{"formula": "trigonal LaY2ScO6", "sg": "P3m1", "xc": "PBE", "mean atomic volume [Å³ per atom]": 14}
{"formula": "monoclinic CuGaAsCl", "sg": "Cc", "case": "+0.75% uniaxial deformation along [010]", "xc": "PBE", "mean atomic volume [Å³ per atom]": 24}
{"formula": "Heusler LuAu2In", "expt.": "volume = 19.84 Å³/atom (diffraction)", "xc": "MACE-MPA-0 (machine-learned potential)", "mean atomic volume [Å³ per atom]": 21}
{"formula": "Cu5Zn", "sg": "P-3m1", "case": "-1.2% biaxial strain in the (11-20) plane", "xc": "PBEsol", "mean atomic volume [Å³ per atom]": 12}
{"formula": "orthorhombic CoNiSi2", "sg": "Pmc21", "case": "-0.8% biaxial strain parallel to (001)", "xc": "GFN1-xTB (tight binding)", "mean atomic volume [Å³ per atom]": 13}
{"formula": "rhombohedral Cd2SeTe", "sg": "R-3m", "xc": "PBE", "mean atomic volume [Å³ per atom]": 26}
{"formula": "tetragonal NbAsO5", "sg": "P4/nmm", "case": "-2% uniaxial deformation along [110]", "xc": "MACE-MPA-0+D3(BJ) (machine-learned potential)", "mean atomic volume [Å³ per atom]": 13}
{"formula": "cubic HfNb3N4", "sg": "Pm-3m", "xc": "WC", "mean atomic volume [Å³ per atom]": 11}